ZnSeF (space group C2), (100) surface, 10.2 Å film by HSEsol → theoretical band gap 2.19 eV
orthorhombic BaMgF₄ (barium magnesium fluoride) (space group No. 36), (010) surface, 21.9 Å thick film by BEEF-vdW → theoretical band gap 6.45 eV; vs measured: bulk BaMgF4 (Cmc21): optical gap = 9.5 eV (absorption onset from transmission and excitation spectra)
trigonal Nb₄W₃Mo₂ (space group No. 164) by HSE12s → theoretical band gap 0.00 eV
orthorhombic CrIr₂ (space group No. 63), (001) surface, 8.5 Å thick film by HSE12 → theoretical band gap 0.00 eV
trigonal Co₃Pt₂NiSi₃ (space group No. 156) by HSE06 → theoretical band gap 0.00 eV
trigonal Ti₅V₇ (space group No. 164), (101̄0) surface, 8.6 Å thick film by HSE12s → theoretical band gap 0.00 eV
VW2GeSi5 (space group Fmm2), (100) surface, 9.0 Å film by HSE06 → theoretical band gap 0.00 eV
orthorhombic NiTi (space group No. 62), (100) surface, 10.2 Å thick film by LDA → theoretical band gap 0.00 eV; vs measured: bulk NiTi (austenite, Pm-3m): band gap = 0 eV (metallic, no gap)